First-principles data

[DFT-PBEsol] Ga₂FeTe₄ (space group No. 111): average DOS within approximately ±0.4 eV of the Fermi level = 0.447 states/eV per atom, maximum spin magnetic moment on a single atom = 2.939 Bohr magnetons
[vdW-DF-C09] Sn₅Ge₃O₈ (space group No. 8): theoretical band gap = 0.75 eV
[PET-MAD-S 1.6 (machine-learned potential)] antiperovskite La3InN (space group Pm-3m), +1.2% biaxial strain in the (001) plane: average volume per atom = 27.1 Å^3/atom; vs lab value: unstrained La3InN (Pm-3m): volume 26.96 Å³/atom (diffraction)
[PBE+D3(BJ)] tin(IV) oxide (space group No. 186): density = 6.286 g cm⁻³, average nearest-neighbor distance = 2.117 angstrom, lattice constant a = 3.232 angstrom, lattice parameter c = 8.804 angstrom, ⟨d⟩ from the O site to its 3 NNs = 2.118 angstrom; vs lab value: SnO2 (P42/mnm): density 6.99 g/cm³
[EAM (force field)] Al₃CuNiCo (space group No. 38), +4.5% shear strain between [100] and [001]: elastic strain energy = 5.355 meV/atom, shear stress τ = 2.863 GPa
[PBEsol+D3(BJ)] Pb3Zn3STe5 (space group P3m1): enthalpy of formation = -0.12 eV atom⁻¹
[DFT-PBEsol] 2H-carborundum (space group No. 186), -1.5% uniaxial strain along [11-20]: lowest Γ-point phonon frequency excluding acoustic modes (imaginary reported as negative) = 251.5 cm⁻¹, mean electronic dielectric constant ε∞ = 7.141, static refractive index n(0) averaged over directions = 2.672; vs lab value: unstrained SiC (2H, P63mc): electronic permittivity 6.51 (in the basal plane), refractive index 2.6686 (at 500 nm)
[DFT-PBE] La2ScAlO6 (space group I4/m): average volume per atom = 12.3 Å^3/atom